Computed values

Task: estimate the r²SCAN+rVV10 result for As₂BaIn₂ in P6₃/mmc.
Answer: modulus of elasticity in shear 30 GPa and Young's modulus E 76 GPa

Task: estimate the DFT-r2SCAN result for the (001) surface plane of CeOs₂Si₂ in I4/mmm.
Answer: vacuum work function 2.12 eV

Task: estimate the r²SCAN+rVV10 result for K2GdCl5 in Pnma.
Answer: phonon mean free path at 50% cumulative lattice thermal conductivity at 300 K (BTE, r2SCAN) 12.2 nm and Γ_4ph/Γ_total of heat-carrying phonons at 300 K (r2SCAN, BTE) 10.7 %

Q: What does Meep, on r²SCAN give for NiPV in Pnma?
A: The extinction ratio of the wire-grid polariser at a wavelength of 193 nm is 26.0 dB and the wire-grid polarizer transmittance at 193 nm is 29 %.

Q: What does r²SCAN+U give for CdNiF6 in R-3?
A: The formation energy per atom is -1.93 eV/atom.

Task: estimate the DFT-r2SCAN result for the (023) surface of Th3Mn in Cmcm.
Answer: vacuum work function 3.30 eV

Task: estimate the r²SCAN+rVV10 result for Mg6GaGe2 in Immm (wavelength: 1240, thickness: 10).
Answer: smallest eigenvalue of the plasma frequency tensor 3.12 eV, plasma frequency anisotropy ωp,mid/ωp,max along the principal axes 0.89, width of the transparency window above the lowest plasmon 0.00 eV, R at 1240 nm 52 %, −ε1/ε2 at 1240 nm 0.69 and lightness in CIE L*a*b* colour space 72

Q: What does r²SCAN+rVV10 give for the (001) surface of Mn3Pd7 in C2/m?
A: The surface energy σ is 2.13 J/m².

Task: estimate the Boltzmann equation in the hybrid HSE06 result for Ca₂O₈Ru₃ in C2/m.
Answer: coherence fraction κC/κL at 300 K (HSE06, BTE) 2.74 % and average frequency-normalised phonon broadening at 300 K at the HSE06 level 1.1 %

Task: estimate the phonons at Γ and the response to a field (r²SCAN+rVV10) result for InSe₂ in P2₁/c.
Answer: total (electronic + ionic) dielectric constant passed to AMSET 15.2 and effective energy of the polar optical phonons 21 meV

Task: estimate the r²SCAN+DMFT at 600 K with a fixed double counting result for MAB phase manganese aluminum boride.
Answer: relative resistivity variation (assumed scattering rate 1/τ → 0.1/τ) 55 %

Q: What does DFT-HSE06 give for monoclinic zinc diarsenide?
A: The theoretical smallest direct band-gap energy Eg,dir is 0.92 eV.
As measured, it has a band gap of 0.98 eV (300 K, exciton line in transmission plus binding energy).

Q: What does DFT-r2SCAN give for AgOSc₃ in P4/mbm (spin-restricted)?
A: The volume per atom is 16.9 Å³/atom.

Q: What does DFT-r2SCAN give for CaLu2Co9 in R-3m?
A: The net magnetic moment μ is 1.12 μB/atom.

Task: estimate the DFT-HSE06 result for Br₄NaNd in P1̄ (remark: 4f levels left out).
Answer: theoretical smallest direct band-gap energy Eg,dir 4.67 eV

Task: estimate the DFT-r2SCAN result for the (331) surface plane of gallium(III) arsenide (GaAs) (remark: may be polar).
Answer: surface energy σ 0.98 J/m²
In the lab, GaAs (F-43m) shows a surface energy of 0.76 J/m² ((110) face, fracture surface energy).

Task: estimate the DFT-r2SCAN result for BeC₂Nb₄ in Cmcm.
Answer: formation energy per atom -0.55 eV/atom

Q: What does the bands' velocities (r²SCAN, with PBEsol's spin-orbit correction) give for TeZr₇ in Fm3̄m?
A: The plasma frequency (r2SCAN, with any SOC correction) is 4.78 eV.

Task: estimate the Meep, on r²SCAN result for BZr₂ in R3̄m.
Answer: photomask dense-line image contrast 93.5 % and two-pitch best-focus delta of the mask 9.8 nm

Q: What does DFT-r2SCAN give for SmPd2Ga in Pnma?
A: The volume per atom is 18.7 Å³/atom.

Q: What does r²SCAN+U, quasi-harmonic to first order give for MnO₄Sc₂ in Fd3̄m?
A: The average linear thermal expansion coefficient at 300 K (r2SCAN+U) is 6.4 ppm/°C, the linear expansion coefficient α averaged over 300–1000 K using r2SCAN with a Hubbard U correction is 7.8 ppm/°C, the average Grüneisen parameter at 300 K (r2SCAN+U) is 1.13 and the product of volumetric thermal expansion coefficient and isothermal bulk modulus at 300 K (r2SCAN+U) is 2.94 MPa/K.

Task: estimate the DFT-r2SCAN result for Rb2HfTe3O12 in R-3m (temperature: 300).
Answer: κL along c at 300 K (r2SCAN-BTE) 1.86 W/mK

Task: estimate the anisotropic Eliashberg theory in r²SCAN result for GaNSc₃ in Pm3̄m.
Answer: anisotropic Eliashberg Tc with the r2SCAN functional (incl. SOC correction, if any) 0.0 K

Task: estimate the an independent-particle absorption spectrum (r²SCAN, shifted to HSE06's gap) result for chalcopyrite InGaP2 in I-42d (gap: HSE06, wavelength: 775, thickness: 500).
Answer: theoretical absorption onset relative to the band gap 0.05 eV, real refractive index (775 nm) 3.21 and birefringence value (Δn) at λ = 775 nm 0.018